Simulation summary

When HfSnO4 [F-43m] is calculated with HSE06@PBE, the calculated smallest direct gap is 5.450 eV.

We ran GW (G0W0 from PBEsol) on Al2PAs [P-4m2] (uniaxial strain ∥ [110]: +1%) and found that its calculated smallest direct gap is 2.008 eV.

We ran HSE06@PBE on CdP [Pbca] and found that its calculated smallest direct gap is 1.164 eV.

When a sheet of Mo2Te3S is calculated with HSE06, the calculated smallest direct gap is 1.667 eV.

When α-Si3N4 [P31c] (+1% biaxial strain in the (0001) plane) is calculated with RPBE, the calculated smallest direct gap is 4.629 eV. When unstrained Si3N4 (P31c) is measured, the optical gap is 5.6 eV (powder, diffuse reflectance edge).

We ran HSE03 on ScGe2SbTe5 [P3m1] (under biaxial strain of +0.75% in the (0001) plane) and found that its calculated smallest direct gap is 0.580 eV.

We ran HSE06 on YSc4InN6 [C2/m] (under biaxial strain of +2.4% in the (001) plane) and found that its calculated smallest direct gap is 2.477 eV.

We ran LAK on Pb3Ti2SnO9 [Pm] (under biaxial strain of +2.25% in the (001) plane) and found that its calculated smallest direct gap is 2.620 eV.

When Zn3Sc2O6 [R3m] is calculated with PBEsol, the calculated smallest direct gap is 1.952 eV.

When In3AlN4 [Pm] (under biaxial strain of +1.5% in the (001) plane) is calculated with LAK, the calculated smallest direct gap is 1.010 eV.

When LaScO3 [P3m1] is calculated with WC, the calculated smallest direct gap is 3.768 eV. When LaScO3 (Pnma) is measured, the band gap is 6.0 eV (onset of optical conductivity).

When In5P4As [I-4] (at 2 GPa) is calculated with PBE+D3, the calculated smallest direct gap is 0.618 eV.

When W4S3Se5 [P3m1] (10% unlike-species pairs, P3m1 ordering) is calculated with WC, the calculated smallest direct gap is 1.058 eV.

When GeSi2N4 [R3m] (under an applied pressure of 8 GPa) is calculated with HSE06@PBE, the calculated smallest direct gap is 4.111 eV.

We ran PBE0@PBE on BeZn3Te4 [P3m1] and found that its calculated smallest direct gap is 3.227 eV.

We ran PW91 on GaBP2 [P3m1] (under biaxial strain of +2% in the (0001) plane) and found that its calculated smallest direct gap is 0.698 eV.